First-principles data

ScPtPdIn in F-43m was studied in rev-vdW-DF2, where its density of states within about 0.2 eV of the Fermi level equals 0.484 states/eV per atom and its mean Fermi velocity equals 6.602 10⁵ m/s.

MoFe4 in Fmmm was studied in PBEsol+DMFT, where its largest lasting moment of a d shell in the paramagnet equals 1.973 μB and its largest instantaneous moment of a d shell equals 2.458 μB.

ZnTe in F-43m was studied in DFT-PBEsol, where its formation energy equals -0.39 eV per atom. Experimentally, it has a formation enthalpy of -28.1 kcal/mol (298 K).

Tl3TeI in C2/m was studied in r2SCAN+rVV10, where its hole mass (harmonic mean over directions) equals 0.405 m_e.

Within PET-OMat-S (machine-learned potential), NbIrCo in P63/mmc is found to have a formation energy of -0.38 eV per atom.

MnHfSb2 in P-3m1 was studied in PBEsol+SOC, where its net magnetic moment equals 0.97 μB per atom.

Within DFT-PBEsol, YLiO2 in R-3m is found to have a lowest optical phonon at the zone centre (negative if imaginary) of 81.46 cm⁻¹, a mean electronic relative permittivity of 3.472, an onset of strong absorption (10 per μm) of 4.346 eV, a reflectance at 589 nm of 10.76 %, a refractive index at 589 nm of 1.977 and an extinction coefficient at 589 nm of 0.000.

MgNiIn in I4mm was studied in DFT-r2SCAN, where its density of states within about 0.2 eV of the Fermi level equals 0.376 states/eV per atom, its mean Fermi velocity equals 6.521 10⁵ m/s, its Drude plasma energy (mean over directions) equals 5.400 eV, its Drude plasma energy (in the basal plane) equals 5.895 eV, its Drude plasma energy (along c) equals 4.239 eV and its resistivity times mean free path, ρλ (mean over directions) equals 12.37 10⁻¹⁶ Ω m².

Within DFT-r2SCAN, ZnGa2SeSTe2 in P1 (remark: without LO-TO splitting) is found to have a highest zone-center phonon frequency of 319 cm⁻¹.

MgHfAg4 in Cmmm was studied in PET-OMAD-S (machine-learned potential), where its highest zone-centre vibration of the computed cell equals 235.8 cm⁻¹.

Within DFT-r2SCAN, Ba2Sr2Ti2Se7S in P1 is found to have a highest zone-centre vibration of the computed cell of 441.9 cm⁻¹ and an energy of mixing from BaSrTiS4 and BaSrTiSe4 in the P21/m structure of -1.821 meV/atom.

NbIrCo2 in P4/mmm (biaxial ε∥ = +0.8%, (110) plane) was studied in HSEsol, where its density of states within about 0.2 eV of the Fermi level equals 0.308 states/eV per atom, its mean Fermi velocity equals 5.482 10⁵ m/s, its energy relative to the unstrained cell equals 3.111 meV/atom and its mean in-plane stress, positive in tension equals 5.009 GPa.

Within DFT-HSE06, CuBS2 in I-42d (+3% biaxial strain in the (110) plane) is found to have a calculated band gap of 2.94 eV. Measurements on CuBS2 (I-42d) find an optical gap of 3.61 eV (at an unstated temperature, by diffuse reflectance, on a powder).

Within DFT-HSE06, V5Si in Cmmm (remark: doubtful: it includes the strain energy of another functional's geometry) is found to have a formation energy of -0.36 eV per atom.

ordered In0.5Al0.5P0.25Sb0.5As0.25 in Pmm2 was studied in MACE-MPA-0 (machine-learned potential), where its shear modulus (Hill average) equals 24.09 GPa, its Young's modulus (Hill average) equals 63.10 GPa, its highest zone-centre vibration of the computed cell equals 369.3 cm⁻¹, its energy of mixing from In2Al2PAs3 and In2Al2PSb3 in the Pmm2 structure equals 18.14 meV/atom, its Poisson's ratio (Hill average) equals 0.310 and its Vickers hardness (empirical estimate) equals 3.638 GPa.

GaPOS3 in P1 (-2.4% uniaxial strain along [001]) was studied in evGW@r2SCAN, where its calculated smallest direct gap equals 5.445 eV.

Within DFT-PBEsol, ordered IrNiGe0.5Si0.5 in P4mm is found to have a volume of 12.6 Å³ per atom.

Within rVV10, YFI2 in P63/mmc is found to have a formation energy of -2.62 eV per atom.

wurtzite aluminum nitride in P63mc was studied in WC, where its calculated smallest direct gap equals 4.166 eV. Experimentally, it has a band gap of 6.2 eV (wurtzite, 298 K).

wurtzite Si0.5Ge0.5 in P63mc (pressure: 6 GPa) was studied in DFT (LDA), where its volume equals 19.7 Å³ per atom.

Within mBEEF, LuScSe2 in R3m is found to have a volume of 21.4 Å³ per atom.

Within DFT-HSE06, Mg2GeSe4 in I-42m is found to have a formation energy of -0.93 eV per atom.

BaAu2Zn2 in I4/mmm was studied in WC (remark: doubtful: it includes the strain energy of another functional's geometry), where its formation energy equals -0.49 eV per atom.

Within r2SCAN+D4, BeCd2ZnTe4 in R3m is found to have a mean electronic relative permittivity of 7.468 and a long-wavelength refractive index (mean over directions) of 2.733.

Zr3As in Pm-3n was studied in DFT-HSE06, where its Poisson's ratio (Hill average) equals 0.357, its longitudinal speed of sound in a polycrystal equals 4.651 km/s, its transverse speed of sound in a polycrystal equals 2.194 km/s and its elastic Debye temperature equals 270.2 K.

Within v2-sregTM, In2NAs in P-4m2 (biaxial ε∥ = -1.6%, (001) plane) is found to have a density of states within about 0.2 eV of the Fermi level of 0.211 states/eV per atom and a mean Fermi velocity of 3.026 10⁵ m/s.

Within r2SCAN+D4, Ba4SrAu2O8 in I4/mmm is found to have a mean electron effective mass of 0.63 electron masses.

Sr2SnI6 in C2/m was studied in rVV10, where its bulk modulus equals 15 GPa.

Within DFT-PBEsol, strontium selenide in P63/mmc is found to have an elastic constant C33 of 101.0 GPa, an elastic constant C44 of 28.92 GPa, a Poisson's ratio (Hill average) of 0.250, a longitudinal speed of sound in a polycrystal of 4.176 km/s, a transverse speed of sound in a polycrystal of 2.411 km/s and an elastic Debye temperature of 256.1 K.

Within OFR2, Ca4N4SeS in C2 (remark: doubtful: it includes the strain energy of another functional's geometry) is found to have a formation energy of -1.21 eV per atom.

2H-YCuO2 in P63/mmc (-0.8% uniaxial strain along [0001]) was studied in DFT-r2SCAN, where its lowest optical phonon at the zone centre (negative if imaginary) equals 35.14 cm⁻¹, its mean electronic relative permittivity equals 4.650, its long-wavelength refractive index (mean over directions) equals 2.156 and its birefringence (extraordinary less ordinary index) equals -0.162.

Within optB88-vdW, gallium monochloride in Cmcm (+0.8% uniaxial deformation along [001]) (remark: doubtful: the gap is so narrow that the bands may be crossed or inverted) is found to have a calculated smallest direct gap of 0.144 eV.